At the DFT (PBEsol) level, CuLiS (space group F-43m) (at 12 GPa) shows a static dielectric constant ε_0 of 9.3. At the rev-vdW-DF2 level, Pb2Si3Ge5 (space group I-4m2) shows a lowest zone-center optical phonon frequency (negative if imaginary) of 29.15 cm-1. At the DFT (PBEsol) level, RuAsP (space group Pmn2_1) (-2.25% uniaxial strain along [001]) shows a lowest zone-center optical phonon frequency (negative if imaginary) of 133.5 cm-1. At the PET-OMat-S (machine-learned potential) level, PdNiLi4As4 (space group C2/m) shows an enthalpy of formation of -0.48 eV atom⁻¹. At the r²SCAN+rVV10 level, AgW3 (space group Cmmm) (at 4.5 GPa) shows a D(E) averaged from about 0.2 eV below to about 0.2 eV above E_F of 0.579 states/eV per atom and an average Fermi velocity of 5.515 10⁵ m/s. According to r2SCAN meta-GGA, α-Ti (space group P63/mmc) (at 2 GPa) has an average volume per atom of 17.0 Å^3/atom. Experiment gives Ti (P63/mmc) at ambient pressure a volume of 17.64 Å³/atom (diffraction). According to HSE06 hybrid DFT, Al5GaN6 (space group R3) (on the lattice of InAl5N6) has a calculated VBM–CBM gap of 4.62 eV. At the DFT (PBE) level, ZrSiC2 (space group R3m) (+1.6% uniaxial strain along [0001], other dimensions held) shows an electron band mass of 0.49 m₀. According to PET-OMat-S (machine-learned potential), MnCo2Fe3 (space group P4/mmm) has a lowest zone-center optical phonon frequency (negative if imaginary) of 141.6 cm-1. At the DFT (PBE) level, Sr2HfRuO6 (space group C2/m) (remark: doubtful) shows a highest spin magnetic moment among all atomic sites of 1.401 Bohr magnetons. According to DFT (PBEsol), SnBaK2O4 (space group C2/m) has an average volume per atom of 17.1 Å^3/atom. According to DFT-LDA, AlGaNP (space group P3m1) (+2.4% uniaxial strain along [11-20]) has a lowest zone-center optical phonon frequency (negative if imaginary) of 111.0 cm-1. At the r2SCAN meta-GGA level, LiSbTi2S6 (space group R3) (remark: doubtful: the k-points may have missed a band edge, or a crossing of bands) shows an electron band mass of 1.12 m₀. According to GFN1-xTB (tight binding), ordered Si2.5Ge0.5N4 (space group Pm) (+3% biaxial strain in the (001) plane, other dimensions held) has a directionally averaged hole effective mass (harmonic mean) of 1.867 m₀, a strain energy per atom of 26.09 meV per atom and a direction-averaged in-plane stress σ_ip (positive for tension) of 11.34 GPa. At the DFT (PBE) level, ordered GaAs0.625Sb0.375 (space group Cm) (+0.5% uniaxial strain along [001]) shows an average volume per atom of 26.1 Å^3/atom. According to PET-OMat-S (machine-learned potential), Ni2SrAs2 (space group I4/mmm) has an average volume per atom of 17.9 Å^3/atom. According to PET-OMat-S (machine-learned potential), SnSi9 (space group Imm2) has an enthalpy of formation of 0.05 eV atom⁻¹. According to PBE+D3(BJ), Al2In4P5Sb (space group Pm) (-1.5% uniaxial strain along [001]) has a directionally averaged hole effective mass (harmonic mean) of 0.183 m₀, a strain energy per atom of 1.857 meV per atom and a uniaxial stress (+ tensile, − compressive) of -1.605 GPa. According to DFT (PBE), Cu3TeS3Cl (space group R3m) (+0.8% biaxial strain in the (0001) plane) has a unit-cell edge length a of 7.497 angstrom, a c-axis length of 10.28 angstrom, a ρ of 4.481 g/cm^3, a mean NN distance of 2.337 angstrom, a minimum distance from S to its nearest neighbors of 2.294 angstrom and a distance from sulfur to the furthest atom in its first coordination sphere of 2.455 angstrom. In experiments on unstrained Cu3TeS3Cl (R3m), a = 7.35, c = 10.387 Å (diffraction). At the SCAN level, SiO2 (space group P2_13) shows a calculated VBM–CBM gap of 6.37 eV. Experiment gives SiO2 (amorphous, fused silica) a band gap of 8.9 eV. According to DFT (PBEsol), orthorhombic BaBr2 has a static dielectric constant ε_0 of 10.9. According to r2SCAN meta-GGA, Al5CuPt2 (space group Pm) (+1.5% biaxial strain in the (010) plane) has an average volume per atom of 14.6 Å^3/atom. At the GFN1-xTB (tight binding) level, ordered CoGe0.25Si0.75 (space group R3) (+1% uniaxial strain along [0001]) shows a strain energy per atom of 0.529 meV per atom and a uniaxial stress (+ tensile, − compressive) of 1.529 GPa. At the DFT (PBE) level, Cr2InAgO8 (space group I-4) (+1.6% biaxial strain in the (001) plane) (remark: doubtful) shows a calculated VBM–CBM gap of 0.47 eV. At the DFT (PBE) level, Si3C2Sn (space group P3m1) shows a unit-cell edge length a of 3.512 angstrom, a c-axis length of 9.012 angstrom, a ρ of 3.916 g/cm^3, a mean NN distance of 1.995 angstrom, a minimum distance from Sn to its nearest neighbors of 2.204 angstrom and a distance from tin to the furthest atom in its first coordination sphere of 2.204 angstrom. At the PBE+D3(BJ) level, a sheet of ordered TlGaS0.5Se1.5 (remark: doubtful: it includes the strain energy of another functional's geometry) shows an enthalpy of formation of -0.26 eV atom⁻¹. At the DFT (PBE) level, NiPtFeMn (space group Pmm2) (+1% biaxial strain in the (010) plane) (remark: doubtful) shows an average volume per atom of 13.3 Å^3/atom. At the DFT-LDA level, MgSiN2 (space group R-3m) shows a calculated E_g (direct) of 5.300 eV. Experiment gives MgSiN2 (Pna21) a smallest direct gap of 6.35 eV (film, optical transmittance). According to rev-vdW-DF2, Sb2Te2S (space group R3m) has a VRH shear modulus G of 25.77 GPa, a Young's modulus (Voigt–Reuss–Hill average) of 64.59 GPa, a C11 of 83.27 GPa, a C12 of 25.76 GPa and a C13 of 30.54 GPa. At the DFT (PBEsol) level, AlTaZrC (space group P-3m1) shows a ρ of 8.340 g/cm^3, a mean NN distance of 2.382 angstrom, a unit-cell edge length a of 3.180 angstrom, a c-axis length of 14.15 angstrom and a mean distance d_avg of the 3 nearest atoms from the Zr site of 2.246 angstrom. According to DFT (PBEsol), Sn2Mo (space group P6_222) (+0.8% biaxial strain in the (0001) plane) has a strain energy per atom of 1.901 meV per atom and a direction-averaged in-plane stress σ_ip (positive for tension) of 1.960 GPa. At the rigid-ion Morse (force field) level, monoclinic ZrO2 (+3% biaxial strain in the (001) plane, other dimensions held) shows a strain energy per atom of 40.58 meV per atom and a direction-averaged in-plane stress σ_ip (positive for tension) of 17.15 GPa.